DFT results

| Compound | Symmetry | Case | Functional | Remark | Result | expt. |
|---|---|---|---|---|---|---|
| MoO₆W | #4 | ε_biax = -1% in the (001) plane | DFT (PBEsol) | - | lattice constant a 3.862 Å; lattice constant b 7.525 Å; lattice constant c 7.638 Å; density 5.623 g/cm³; mean distance to the nearest neighbour 1.786 Å; shortest distance from O to its first shell of neighbours 1.744 Å | - |
| S₂SeZn₃ | #156 | - | SevenNet-0 (machine-learned potential) | without LO-TO splitting | highest zone-center phonon 290 cm-1 | - |
| AlInP₂ | #156 | lattice parameters set to InAlAs₂ values | GW (G0W0 from PBEsol) | - | theoretical band gap 1.55 eV | Al0.5In0.5P (alloy, F-43m): smallest direct gap 2.69 eV (film, 5 K) |
| Cd₄PbS₄Se | #119 | - | HSEsol | - | theoretical smallest direct gap 1.850 eV | - |
| wurtzite ZnO | P63mc | - | PBE+U | - | volume 11.7 Å³/atom | volume 11.90 Å³/atom (293 K, diffraction) |
| HfO₄V | #119 | - | PET-OMat-S (machine-learned potential) | without LO-TO splitting | highest zone-center phonon 654 cm-1 | - |
| ZrTiN2 | P4/mmm | +3% uniaxial strain along [001] | PET-MAD-S 1.6 (machine-learned potential) | - | lowest optical phonon at the zone centre (negative if imaginary) 163.8 cm⁻¹ | - |
| Pb2TeSe | P4/mmm | - | rev-vdW-DF2 | - | elastic constant C44 14.53 GPa; Poisson's ratio (Hill average) 0.254; longitudinal speed of sound in a polycrystal 3.166 km/s; transverse speed of sound in a polycrystal 1.818 km/s; elastic Debye temperature 189.1 K | - |
| Co | Fm-3m | - | EAM (force field) | - | volume 11.2 Å³/atom | volume 11.17 Å³/atom (diffraction) |
| Ge₃PdPt₅ | #38 | under an applied pressure of 8 GPa | DFT (PBE) | - | density of states within about 0.2 eV of the Fermi level 0.218 states/eV per atom | - |
| shandite-type Ni₃Pb₂Se₂ | - | ε_biax = +1.5% in the (101̄0) plane | MACE-MPA-0 (machine-learned potential) | - | energy relative to the unstrained cell 1.918 meV/atom; mean in-plane stress, positive in tension 1.043 GPa | - |
| BaFLiTe | #129 | - | DFT (LDA) | - | formation energy -2.47 eV/atom | - |
| FeIrP | #38 | ε_biax = -2% in the (001) plane | PET-OMat-S (machine-learned potential) | - | energy relative to the unstrained cell 7.280 meV/atom; mean in-plane stress, positive in tension -4.472 GPa | - |
| TiCo2Ta | P4/mmm | +2.4% shear strain between [001] and [110] | DFT (PBEsol) | - | magnetic moment 0.00 μB/atom | - |
| Bi₃GeScSe₇ | #156 | [0001], [112̄0] shear strain component = +5.4% | HSEsol | - | theoretical band gap 1.03 eV | - |
| GeLi₂MoS₆ | #146 | - | DFT (PBE) | doubtful: it includes the strain energy of another functional's geometry | formation energy -0.56 eV/atom | - |